We ran HSE06 hybrid DFT on anti-La2O3-type Mg₃N₂ and found that its calculated min. direct gap is 2.833 eV. As measured, Mg3N2 (anti-bixbyite, Ia-3) has a band gap of 2.8 eV.

We ran DFT-LDA on 18R-ZnS and found that its calculated min. direct gap is 1.962 eV. In experiments on ZnS (zincblende, F-43m), the band gap is 3.8 eV (direct).

When Ca₄BiSe₂I in #139 is calculated with HSE06 hybrid DFT, the calculated min. direct gap is 1.854 eV.

We ran HSE06 hybrid DFT on Ba2SiGeO6 in P21 and found that its calculated min. direct gap is 5.907 eV.

We ran HISS on Sc₂InY₂N₅ in #12 and found that its calculated min. direct gap is 2.643 eV and its harmonic mean of the directional hole effective masses is 0.638 m₀.

When monoclinic Ag₂CO₃ (+2.25% shear strain between [001] and [010]) is calculated with HSE06 hybrid DFT, the calculated min. direct gap is 2.811 eV, the energy relative to the unstrained structure is 0.408 meV atom⁻¹ and the shear component of the stress tensor is 0.442 GPa.

We ran HSE06 hybrid DFT on Al6P3As2Sb in P3m1 (on the lattice of Ga6P3As2Sb) and found that its calculated min. direct gap is 1.162 eV.

When CaZnO₂ in #166 (on the lattice of SrZnO2) is calculated with vdW-DF3-opt1, the calculated min. direct gap is 2.734 eV.

When AgCd₂GaS₄ in #31 is calculated with HSE06 hybrid DFT, the calculated min. direct gap is 2.220 eV. As measured, it has a band gap of 2.28 eV (single crystal, 297 K, optical absorption edge).

We ran LC-ωPBE on full-Heusler NbFe₂Al (-1% biaxial strain in the (110) plane) and found that its calculated min. direct gap is 5.600 eV, its energy relative to the unstrained structure is 5.388 meV atom⁻¹ and its direction-averaged in-plane stress σ_ip (positive for tension) is -6.604 GPa.

When NaPSe₂ in #166 (on the lattice of NaAsSe2) is calculated with DFT (PBEsol), the calculated min. direct gap is 0.989 eV.

When Pb₃Sn₃S₄Se₂ in #156 (+2% uniaxial strain along [0001]) is calculated with B3PW91, the calculated min. direct gap is 0.996 eV.

When Li₃PSe₄ in #31 (at 1.5 GPa) is calculated with M06, the calculated min. direct gap is 3.836 eV.

We ran DD-r2SCANH on GaAlN₂ in #8 (+2.25% uniaxial strain along [100]) and found that its calculated min. direct gap is 4.867 eV.

We ran mTASK on Ba₃Al₄O₉ in #166 and found that its calculated min. direct gap is 6.059 eV.

We ran HSE06 hybrid DFT on RhAsSe in P213 (at 10 GPa) and found that its calculated min. direct gap is 2.090 eV.